Calculated properties

crystal & space group & system & expt. & functional & mean atomic volume [Å^3/atom] \\
\hline
ZrS3 & P21/m & -1% biaxial strain in the (001) plane & - & LDA & 19.3 \\
Sn2Si3 & Imm2 & - & - & LDA & 24.4 \\
Cr$_7$W & P2/m & - & - & PET-OMat-S (machine-learned potential) & 12.3 \\
Ga$_4$Pt & Fmmm & - & - & revTPSS & 17.8 \\
CuAgCl$_2$ & R3m & at 6 GPa & - & GFN1-xTB (tight binding) & 20.7 \\
Cd$_6$S$_5$Se & P3m1 & - & - & PBEsol & 25.4 \\
MoNbTaP$_3$ & R3 & under biaxial strain of -0.8% in the (10$\bar{1}$0) plane & - & SevenNet-0 (machine-learned potential) & 15.4 \\
Mg2Co3Pd3C2 & P-4m2 & - & - & MACE-MPA-0 (machine-learned potential) & 12.3 \\
ReAsF & P$\bar{6}$m2 & - & - & optB86b-vdW & 14.8 \\
niobium diantimonide & C2/m & under biaxial strain of -2.4% in the (010) plane & unstrained NbSb2 (C2/m): volume = 22.35 Å³/atom (diffraction) & PBE & 22.4 \\
In$_2$CuAuO$_4$ & C2/m & -2.4% [100] uniaxial strain & - & MACE-MPA-0+D3(BJ) (machine-learned potential) & 14.5 \\
CdInAlO4 & R3m & - & - & MACE-MPA-0 (machine-learned potential) & 12.7 \\
Bi$_2$Cd$_2$AuAg & R3m & under biaxial strain of -0.5% in the (0001) plane & - & PBE & 26.4 \\
CuLi$_2$RbS$_2$ & P$\bar{6}$m2 & - & - & PBEsol & 19.5 \\
HgZnS2 & P3m1 & +3% biaxial strain in the (11-20) plane & - & r2SCAN & 23.4 \\
Zr$_2$HfN$_3$ & P$\bar{6}$m2 & under biaxial strain of +0.5% in the (0001) plane & - & PET-OMAD-S (machine-learned potential) & 11.7 \\
Ge$_2$SiN$_4$ & P2$_1$/m & under biaxial strain of +1.5% in the (001) plane & - & SevenNet-0 (machine-learned potential) & 12.2 \\
IrMn$_3$ & P6$_3$/mmc & - & - & PBEsol & 11.3 \\
Al$_2$InBP$_4$ & P3m1 & +1.5% [0001] uniaxial strain & - & PBEsol & 19.5 \\
Al$_5$C$_3$N & P6$_3$/mmc & +2% [0001] uniaxial strain & unstrained Al5C3N (P63mc): volume = 11.22 Å³/atom (diffraction) & PBE & 11.5 \\
bismuth trioxide & P$\bar{3}$m1 & at 3 GPa & Bi2O3 (P-421c) at ambient pressure: volume = 16.88 Å³/atom (diffraction) & PBE & 15.4 \\
aluminium phosphide & P6$_3$/mmc & - & - & rSCAN & 19.6 \\
Fe$_3$Pd$_3$CoMn & P$\bar{4}$m2 & - & - & SevenNet-l3i5 (machine-learned potential) & 13.3 \\
SnVS$_4$ & P$\bar{3}$m1 & - & - & PBE+D3(BJ) & 19.6 \\
Co$_3$RuSi$_8$ & C2/m & - & - & PET-OMat-S (machine-learned potential) & 13.6 \\
CrMo$_5$Zr$_2$N$_8$ & P2/m & at 9 GPa & - & vdW-DF2 & 10.8 \\
Ni$_5$CoFe$_2$ & Pmmm & under biaxial strain of -0.8% in the (100) plane & - & SevenNet-0 (machine-learned potential) & 11.0 \\
Al2Mn & Fm-3m & - & - & vdW-DF-cx & 16.8 \\
SnMgO2 & P21/m & -1% biaxial strain in the (001) plane & - & PBEsol & 15.7 \\
AlZnMn$_2$ & P4/mmm & - & - & PBEsol & 12.8 \\
K2CdSe2O6 & R-3m & +1% biaxial strain in the (0001) plane & unstrained K2CdSe2O6 (R-3m): volume = 16.14 Å³/atom (298 K, diffraction) & PBE & 17.3 \\
β-Ag2Te & P21/c & -1.5% biaxial strain in the (010) plane & unstrained Ag2Te (P21/c): volume = 22.56 Å³/atom (297 K, diffraction) & MACE-MPA-0 (machine-learned potential) & 23.2 \\